Calculations on Zn<sub>2</sub>LaSbAs (P4/nmm) with HSE12s yield a calculated E<sub>g</sub> of 0.00 eV.
With r²SCAN, we obtain for ordered MgMo<sub>0.75</sub>W<sub>0.25</sub>N<sub>2</sub> (Imm2) an a of 2.912 Å, a unit-cell parameter b of 21.06 Å, a length of lattice vector c of 5.044 Å, a ρ of 7.312 g/cm^3, a mean distance to the closest neighbouring atom of 2.125 Å and a shortest bond length from N to its first coordination sphere of 2.109 Å.
Calculations on C10H24N2NiO6 (C2) (at 1 GPa) with SCAN yield a net magnetization of 0.05 μB/atom.
With PET-OMat-S (machine-learned potential), we obtain for SrCa2Cu9 (R-3m) a mean atomic volume of 16.7 Å3/atom.
Calculations on BiSr<sub>3</sub>O<sub>6</sub> (R-3) ([0001] axis strained by +1%, remaining dimensions unchanged) with r²SCAN yield a mean distance to the closest neighbouring atom of 2.220 Å, a shortest bond length from Bi to its first coordination sphere of 2.106 Å and a longest Bi bond length in the first coordination shell of 2.106 Å.
Calculations on GdBi2O4Cl (P4/mmm) with MACE-MPA-0 (machine-learned potential) yield a frequency of the lowest Γ-point optical mode (negative values denote imaginary frequencies) of 54.63 cm⁻¹.
Calculations on Mo<sub>7</sub>V (P4/mmm) with PBEsol yield a calculated E<sub>g</sub> of 0.00 eV.
Calculations on Ni<sub>4</sub>Co<sub>5</sub> (I4/mmm) with PET-OMat-S (machine-learned potential) yield a frequency of the lowest Γ-point optical mode (negative values denote imaginary frequencies) of 163.2 cm⁻¹.
With EAM (force field), we obtain for Ni<sub>3</sub>PtCo<sub>2</sub> (P3m1) a frequency of the lowest Γ-point optical mode (negative values denote imaginary frequencies) of 51.21 cm⁻¹.
With PBEsol, we obtain for Ga<sub>2</sub>Mg<sub>2</sub>O<sub>5</sub> (P6<sub>3</sub>/mmc) a calculated E<sub>g</sub> of 2.41 eV.
With LDA, we obtain for Zr2S (P63/mmc) a mean atomic volume of 19.3 Å3/atom.
With r2SCAN+D3(BJ), we obtain for C<sub>7</sub>H<sub>8</sub>S (P2<sub>1</sub>) an a of 5.492 Å, a unit-cell parameter b of 4.827 Å, a length of lattice vector c of 12.44 Å, a ρ of 1.260 g/cm^3, a mean distance to the closest neighbouring atom of 1.137 Å and a lattice angle β of the conventional cell of 96.94 deg.
Calculations on chalcopyrite TlAgTe<sub>2</sub> with PBEsol yield an E<sub>form</sub> of -0.07 eV atom⁻¹. Experimentally, TlAgTe2 (I-4m2) has a formation enthalpy of -62.1 kJ/mol (298 K, EMF).
Calculations on In<sub>3</sub>ZnAu<sub>2</sub> (Pn-3m) with MACE-MPA-0 (machine-learned potential) yield a v<sub>L</sub> (polycrystal) of 2.829 km s⁻¹, a transverse sound velocity v<sub>t</sub> of the polycrystalline aggregate of 1.246 km s⁻¹ and an elastic Debye temperature θ<sub>D</sub> of 146.0 K.
With r²SCAN, we obtain for AuSrAs (P-6m2) ((0001)-plane biaxial strain: +2.4%) a mean atomic volume of 25.7 Å3/atom.
With PBEsol, we obtain for YBa<sub>2</sub>SrTe<sub>4</sub> (P2/m) a mean atomic volume of 35.9 Å3/atom.
Calculations on Cr<sub>3</sub>Cu<sub>2</sub>SbSe<sub>8</sub> (R-3m) (all spins aligned parallel) with HSE12s yield a net magnetization of 0.62 μB/atom.
With r²SCAN, we obtain for Ba3SiSe (Imma) a bulk modulus B of 25 GPa.
With PBEsol, we obtain for Ti<sub>6</sub>C<sub>3</sub>N<sub>2</sub> (C2/m) ((010)-plane biaxial strain: -2%) a mean atomic volume of 10.2 Å3/atom.
Calculations on ordered Cs0.5K2.5P (P3m1) (cell parameters taken from RbK5P2) with HSEsol yield a calculated E<sub>g</sub> of 0.77 eV.
Calculations on RuBa<sub>2</sub>LiO<sub>6</sub> (Fm-3m) with r²SCAN yield a DOS within ~0.2 eV of E<sub>F</sub> of 0.585 states/eV per atom, a Hill-averaged shear modulus G<sub>H</sub> of 49.47 GPa, an aggregate Young's modulus Y (VRH) of 126.6 GPa, a ν<sub>H</sub> of 0.279, a v<sub>L</sub> (polycrystal) of 5.153 km s⁻¹ and a transverse sound velocity v<sub>t</sub> of the polycrystalline aggregate of 2.851 km s⁻¹.
With r²SCAN, we obtain for Cu<sub>3</sub>Ti (Pm-3m) (in the unit cell of TiPd<sub>3</sub>) (remark: doubtful) an elastic stiffness coefficient c<sub>11</sub> of 55.69 GPa.
With HSE06, we obtain for Cu<sub>4</sub>AuRh (Pmmm) a DOS within ~0.2 eV of E<sub>F</sub> of 0.368 states/eV per atom.
With HISS, we obtain for Al<sub>3</sub>Pu (R-3m) (uniaxially strained by +3.6% along [11-20]) (remark: not the ground state) a DOS within ~0.4 eV of E<sub>F</sub> of 0.281 states/eV per atom, a spin polarization near E<sub>F</sub> of -9.50 % and a largest on-site spin moment of 4.766 Bohr magnetons.
Calculations on Cu<sub>3</sub>AgRu<sub>2</sub> (Amm2) with LDA yield a calculated E<sub>g</sub> of 0.00 eV.
Calculations on MgUSr<sub>2</sub>O<sub>6</sub> (Fm-3m) with PET-OMat-S (machine-learned potential) (remark: without LO-TO splitting) yield a top zone-centre optical mode of 770 cm⁻¹.
With mBEEF, we obtain for La3HfN2 (I4/mmm) an E<sub>form</sub> of -1.00 eV atom⁻¹.
Calculations on C<sub>52</sub>H<sub>62</sub>Si<sub>2</sub> (P-1) with r2SCAN+D3(BJ) yield a unit-cell parameter b of 8.103 Å, a length of lattice vector c of 17.95 Å, a ρ of 1.173 g/cm^3, a mean distance to the closest neighbouring atom of 1.150 Å, a shortest bond length from Si to its first coordination sphere of 1.826 Å and a longest Si bond length in the first coordination shell of 1.896 Å. In the lab, it shows a = 7.7, b = 8.246, c = 17.916 Å (single crystal, 123 K, single-crystal X-ray diffraction, on the paper's own axes).
With BEEF-vdW, we obtain for Cu<sub>5</sub>PO<sub>4</sub>Te (P4/nmm) a frequency of the lowest Γ-point optical mode (negative values denote imaginary frequencies) of -28.86 cm⁻¹.
With PBEsol, we obtain for Sn<sub>2</sub>Os (Fmmm) an E<sub>form</sub> of 0.08 eV atom⁻¹.
With r²SCAN, we obtain for LaPtAs (I41md) a DOS within ~0.2 eV of E<sub>F</sub> of 0.412 states/eV per atom, a Hill-averaged shear modulus G<sub>H</sub> of 41.35 GPa, an aggregate Young's modulus Y (VRH) of 110.7 GPa, an elastic stiffness coefficient c<sub>11</sub> of 169.8 GPa, an elastic stiffness coefficient c<sub>12</sub> of 75.66 GPa and an elastic stiffness coefficient c<sub>13</sub> of 83.78 GPa.
With PBEsol, we obtain for InIr<sub>7</sub> (Fm-3m) a mean atomic volume of 14.6 Å3/atom.